Calculated properties

* Sc7Si3 (space group #186): r2SCAN atomic volume 21.2 Å^3/atom
* Ca4Y2Mn3Al9 (space group #12), (11-1) facet: r2SCAN γ_surf 1.15 J/m2
* SrMo2SnAs6 (space group #2), no spin: r2SCAN E_form -0.39 eV atom⁻¹
* Ag2HgZnF4 (space group #121): HSE06 calculated energy gap 2.53 eV
* Ga2O2(SeO3) (space group #2): r2SCAN+rVV10 atomic volume 12.0 Å^3/atom
* Be2GeON2 (space group #4): r2SCAN density 4.37 g/cm³, energy relative to competing phases 67 meV/atom, cohesion energy 5.42 eV atom⁻¹
* NbBi4 (space group #124): r2SCAN+rVV10 E_form -0.01 eV atom⁻¹
* Ca2Mg3CdNiS7 (space group #160): r2SCAN spin-spiral energy gain over the lowest collinear state 1.7 meV per magnetic atom, spin-spiral rotation angle per unit length 258 ° per nm, spin-spiral period 14 Å, angle away from parallel or antiparallel alignment for the spiral's nearest rotating spins 83 °
* Sr2Sc2O5 (space group #63): r2SCAN atomic volume 13.8 Å^3/atom
* MgNiH3 (space group #221): r2SCAN (remark: the crystal is unstable) energy cost of H2 loss -0.48 eV per molecule
* P3N5 (space group #14): r2SCAN atomic volume 10.9 Å^3/atom; vs experiment: P3N5 (Imm2): volume = 9.25 Å³/atom (diffraction)
* SrMg3In (space group #139): r2SCAN E_form -0.26 eV atom⁻¹
* Zn2AuSbO6 (space group #14): r2SCAN+rVV10 density 7.80 g/cm³, energy relative to competing phases 30 meV/atom, cohesion energy 3.99 eV atom⁻¹
* ZrNbCo4Sn2 (space group #123), (112) facet: r2SCAN+rVV10 γ_surf 2.19 J/m2
* AuInTe2 (space group #121): r2SCAN total magnetic moment per atom 0.00 Bohr magnetons per atom
* NiMnS2 (space group #2): r2SCAN+rVV10 E_form -0.61 eV atom⁻¹
* Mg2AuF6 (space group P42/mnm): r2SCAN atomic volume 12.3 Å^3/atom
* CaCrC (space group #194): r2SCAN density 3.73 g/cm³, energy relative to competing phases 377 meV/atom, cohesion energy 4.17 eV atom⁻¹, density of states at the Fermi energy 0.26 per eV per atom
* CuAu2TiSe4 (space group #6): r2SCAN+rVV10 total magnetic moment per atom 0.00 Bohr magnetons per atom
* TaRhCu (space group #44): r2SCAN shear modulus 76 GPa, Young's modulus of elasticity 206 GPa
* GdHf4Fe5 (space group P4/mmm): r2SCAN atomic volume 16.5 Å^3/atom
* Nb2SiO7 (space group #2): r2SCAN+rVV10 atomic volume 12.7 Å^3/atom
* NaBaSb (space group #189): r2SCAN+rVV10 density 4.47 g/cm³, energy relative to competing phases -80 meV/atom, cohesion energy 3.12 eV atom⁻¹
* Y2Pt3Si (space group #166): r2SCAN total magnetic moment per atom 0.00 Bohr magnetons per atom